1. UV2 (Fd-3m, No. 227): GGA-PBEsol formation energy 0.20 eV per atom
2. ZnAu (P4/mmm, No. 123), lattice fixed to that of TaAu: mBEEF density of states within about 0.2 eV of the Fermi level 0.290 states/eV per atom, mean Fermi velocity 12.04 10⁵ m/s
3. Gd3Si7 (Cmmm, No. 65): GGA-PBEsol lowest optical phonon at the zone centre (negative if imaginary) -36.16 cm⁻¹
4. Zn2GaGe (Pmma): optB88-vdW (remark: doubtful: it includes the strain energy of another functional's geometry) formation energy 0.16 eV per atom
5. Ba2CoB2O6 (R-3m, No. 166), (0001)-plane biaxial strain: +3.6%: DFT-LDA (remark: doubtful: the average over energy may be far from the value at the Fermi level itself, and can even change the other way) density of states within about 0.4 eV of the Fermi level 0.346 states/eV per atom
6. Zn4Sn2S3Se3 (Cm): HSE06@PBE calculated band gap 1.33 eV
7. Cs3K2AgSb2 (R-3m, No. 166), (10-10)-plane biaxial strain: -2.4%: HSE lattice constant a 6.331 Å, lattice constant c 29.02 Å, density 4.178 g/cm³, mean distance to the nearest neighbour 3.301 Å, shortest distance from Cs to its first shell of neighbours 3.690 Å, longest distance from Cs to its first shell of neighbours 4.489 Å
8. MgScIr4 (F-43m, No. 216): GGA-PBEsol density of states within about 0.2 eV of the Fermi level 0.893 states/eV per atom
9. half-Heusler YNiBi (F-43m): WC lowest optical phonon at the zone centre (negative if imaginary) 151.9 cm⁻¹
10. Sr6AsP2At3 (C2/m, No. 12), +2% [100] uniaxial strain: GGA-PBEsol energy relative to the unstrained cell 2.050 meV/atom, uniaxial stress, positive in tension 0.970 GPa
11. ZrGeO4 (I41/amd), on the lattice of UGeO4: PBEsol+U calculated smallest direct gap 3.321 eV
12. NaFeAlH6 (P312), +1.5% biaxial strain in the (0001) plane, other dimensions held: r²SCAN mean electron effective mass 1.09 electron masses
13. InAlTe2 (Cm, No. 8): DFT-LDA (remark: doubtful: it includes the strain energy of another functional's geometry) formation energy -0.31 eV per atom
14. gamma-Si3N4 (Fd-3m): r²SCAN median energy of the optical transitions 11.09 eV
15. La5As4P (I4/mmm, No. 139): PET-OMat-S (machine-learned potential) elastic constant C44 25.77 GPa, Poisson's ratio (Hill average) 0.259, longitudinal speed of sound in a polycrystal 4.416 km/s, transverse speed of sound in a polycrystal 2.518 km/s, elastic Debye temperature 270.2 K
16. Tl4Sb3PS4 (Cm, No. 8): r²SCAN (remark: doubtful: it includes the strain energy of another functional's geometry) formation energy -0.20 eV per atom
17. BeHg4Se5 (I-4), -0.8% biaxial strain in the (100) plane: B1WC calculated smallest direct gap 0.506 eV
18. TaNbInGe (P-3m1, No. 164): GGA-PBEsol (remark: doubtful: the cell is unstable against strain in DFT) elastic constant C11 73.28 GPa, elastic constant C12 168.5 GPa, elastic constant C13 138.3 GPa, elastic constant C33 207.8 GPa, elastic constant C44 84.80 GPa
19. B1 indium(III) antimonide: r²SCAN (remark: without LO-TO splitting) highest zone-center phonon frequency 101 cm⁻¹ [measured: InSb (zincblende, F-43m): highest zone-centre phonon = 179.6 cm⁻¹ (300 K, polarized micro-Raman)]
20. Mo2SSeTe2 (P3m1, No. 156): BEEF-vdW calculated band gap 0.50 eV
21. YSc2In2N5 (R3m, No. 160), +1.5% [0001] uniaxial strain: GGA-PBEsol mean electron effective mass 0.53 electron masses
22. MnC18N5H16O4 (P-1): r2SCAN+SOC (remark: doubtful) hole mass (harmonic mean over directions) 1.413 m_e
23. Pt5CuP (P4/mmm, No. 123): optPBE-vdW volume 15.4 Å³ per atom
24. Ga4TiO8 (C2/m, No. 12): GGA-PBEsol volume 11.2 Å³ per atom
25. C6H22F4N2Sn (P-1, No. 2): PBEsol+D3(BJ) mean electron effective mass 0.83 electron masses
26. xenon (Fm-3m, No. 225), at p = 4 GPa: HSE06+D3 lattice constant a 5.561 Å, density 5.071 g/cm³, mean distance to the nearest neighbour 3.932 Å, shortest distance from Xe to another atom 3.932 Å [measured: Xe (solid, Fm-3m) at ambient pressure: density = 3.779 g/cm³ (0 K)]
27. Y2OsPt3Si4 (P-4m2, No. 115), +2.4% (001) biaxial strain, out-of-plane dimension fixed: PET-OMat-S (machine-learned potential) energy relative to the unstrained cell 20.52 meV/atom, mean in-plane stress, positive in tension 7.554 GPa
28. Hf5Zr3Pt2Cu2 (Cm), at 1.5 GPa: GGA-PBEsol volume 18.6 Å³ per atom
29. molybdenum: SG4 volume 15.3 Å³ per atom [measured: volume = 15.57 Å³/atom (diffraction)]
30. InMoW2Se3 (P21/m, No. 11): SevenNet-0 (machine-learned potential) bulk modulus 28 GPa
31. CsRbPtH4 (I-4m2), +1% uniaxial strain along [100]: HSE calculated smallest direct gap 3.685 eV, energy relative to the unstrained cell 0.083 meV/atom, uniaxial stress, positive in tension 0.112 GPa
32. UHg2 (P6/mmm): BEEF-vdW density of states within about 0.2 eV of the Fermi level 1.126 states/eV per atom, mean Fermi velocity 2.218 10⁵ m/s, spin polarisation near the Fermi level 62.93 %, largest spin moment on one atom 3.139 μB